DFT results

MgCuZn$_{4}$O$_{6}$ (space group P3m1) by PBEsol -> magnetic moment 0.00 μB per atom
MgKAs (space group #129) by LAK -> atomic volume 26.8 Å³ per atom
CuCo$_6$ (space group #166), (0001) plane strained biaxially by +1% by PBEsol -> atomic volume 10.7 Å³ per atom
NiPtZr$_2$Ge$_2$ (space group #115) by r²SCAN -> volumetric mass density 8.850 g/cm3, average nearest-neighbor distance 2.574 Å, lattice constant a 4.240 Å, length of lattice vector c 6.068 Å, ⟨d⟩ from the Zr site to its 10 NNs 2.850 Å
Zn$_2$Ga$_2$Sr (space group #44) by PET-MAD-S 1.6 (machine-learned potential) -> Voigt–Reuss–Hill shear modulus 33.72 GPa, Hill-averaged Young's modulus 84.18 GPa
In$_3$Ag$_{12}$Au (space group #47) by LDA -> DOS near E$_F$ (about ±0.4 eV) 0.299 states/eV per atom
Zn$_3$CdSSe$_3$ (space group #160) by PBEsol -> θ$_D$ from elastic constants 256.5 K
CaCu5-type LaNi5 (space group P6/mmm), +1.6% biaxial strain in the (0001) plane by PBEsol -> DOS near E$_F$ (about ±0.2 eV) 1.049 states/eV per atom, spin polarisation near the Fermi level -25.74 %, largest local magnetic moment (spin contribution) 0.340 μB, energy relative to the unstrained structure 5.638 meV atom⁻¹, mean in-plane normal stress in the tension-positive convention 4.110 GPa
Mo$_2$W$_5$Ta (space group #6), (010) plane strained biaxially by +1% by EAM (force field) -> atomic volume 16.3 Å³ per atom
ordered Hf$_{0.5}$Zr$_{0.5}$Se$_2$ (space group #12) by PBE+D3(BJ) -> volumetric mass density 6.690 g/cm3, average nearest-neighbor distance 2.671 Å, lattice constant a 13.71 Å, unit-cell parameter b 3.724 Å, length of lattice vector c 6.449 Å, lattice angle β of the conventional cell 118.0 degrees
NbSTe (space group #187) by optB88-vdW -> DOS near E$_F$ (about ±0.2 eV) 1.158 states/eV per atom
AlInPAs (space group #25), pressurized to 1 GPa by PBE -> calculated bandgap energy 0.98 eV
AlRe$_2$B$_2$ (space group #65) by SCAN -> DOS near E$_F$ (about ±0.2 eV) 0.269 states/eV per atom
NbScAs$_2$ (space group #187) by SevenNet-0+D3(BJ) (machine-learned potential) -> C$_{44}$ 65.39 GPa, Hill-averaged Poisson ratio 0.373, longitudinal wave velocity of the polycrystalline aggregate 4.941 km s⁻¹, transverse acoustic velocity v$_T$ in polycrystalline form 2.220 km s⁻¹, θ$_D$ from elastic constants 281.5 K
Sc$_4$N$_3$F$_3$ (space group #5) by SevenNet-0 (machine-learned potential) -> formation energy from the elements -2.53 eV atom⁻¹
CoMo$_2$ (space group #225) by PBE -> calculated bandgap energy 0.00 eV
SnCaSe$_2$ (space group #166) by PBE -> electron band mass 0.20 m_e
ordered W$_{0.5}$Mo$_{0.5}$O$_3$ (space group #51), (100) plane strained biaxially by +1% by PBE -> atomic volume 14.7 Å³ per atom
layered rock-salt sodium indate by HSE06@PBE -> calculated E$_g$ (direct) 3.326 eV [observed: band gap 3.9 eV (rhombohedral delafossite, powder, diffuse reflectance spectroscopy)]
Sn$_2$Cu$_3$Ag$_2$Pd (space group #6) by PET-OMAD-S (machine-learned potential) (remark: without LO-TO splitting) -> highest-frequency Γ mode without LO–TO splitting 200 cm-1
Nb2N (space group P-3m1) by PBEsol -> DOS near E$_F$ (about ±0.2 eV) 0.372 states/eV per atom, Fermi-surface average of v$_F$ 6.289 10⁵ m/s
4H-SiC (space group P63mc), +2.4% biaxial strain in the (0001) plane by PBE -> frequency of the lowest Γ-point optical mode (negative values denote imaginary frequencies) 190.4 cm-1, average ε$_∞$ 7.253 [observed: unstrained SiC (4-layer polytype, P63mc): electronic permittivity 6.78 (along c, fit to measured refractive indices)]
HfZrSn$_2$O$_6$ (space group #160) by MACE-MPA-0 (machine-learned potential) -> Voigt–Reuss–Hill shear modulus 45.59 GPa, Hill-averaged Young's modulus 120.9 GPa, C$_{11}$ 213.3 GPa, C$_{12}$ 108.0 GPa, C$_{13}$ 71.27 GPa, C$_{33}$ 146.8 GPa
WHf$_3$O$_8$ (space group #65), (001) plane strained biaxially by -0.5% by PBE -> energy relative to the unstrained structure 0.760 meV atom⁻¹, mean in-plane normal stress in the tension-positive convention -1.641 GPa
MoW$_3$S$_2$Se$_6$ (space group #156) by HSE06 -> calculated bandgap energy 0.98 eV
GaAg$_4$Mn$_2$Si (space group #166) by PET-OMat-S (machine-learned potential) -> atomic volume 16.4 Å³ per atom
NaYSe2 (space group R-3m) by PBE -> formation energy from the elements -1.72 eV atom⁻¹
tin dioxide (space group #180) by HSE06 -> calculated bandgap energy 3.47 eV [observed: SnO2 (rutile, P42/mnm): band gap 3.8 eV (powder, UV-vis-NIR diffuse reflectance)]
V$_2$Ti$_4$MoN$_7$ (space group #160) by rVV10 -> DOS near E$_F$ (about ±0.4 eV) 0.554 states/eV per atom
CdPbSe$_2$ (space group #166) by PET-MAD-S 1.6 (machine-learned potential) -> bulk modulus B 57 GPa
Cd2PbGeO6 (space group R3) by PET-OMat-S (machine-learned potential) -> atomic volume 12.7 Å³ per atom
PbCa$_2$F$_6$ (space group #164) by PBE -> electron band mass 0.75 m_e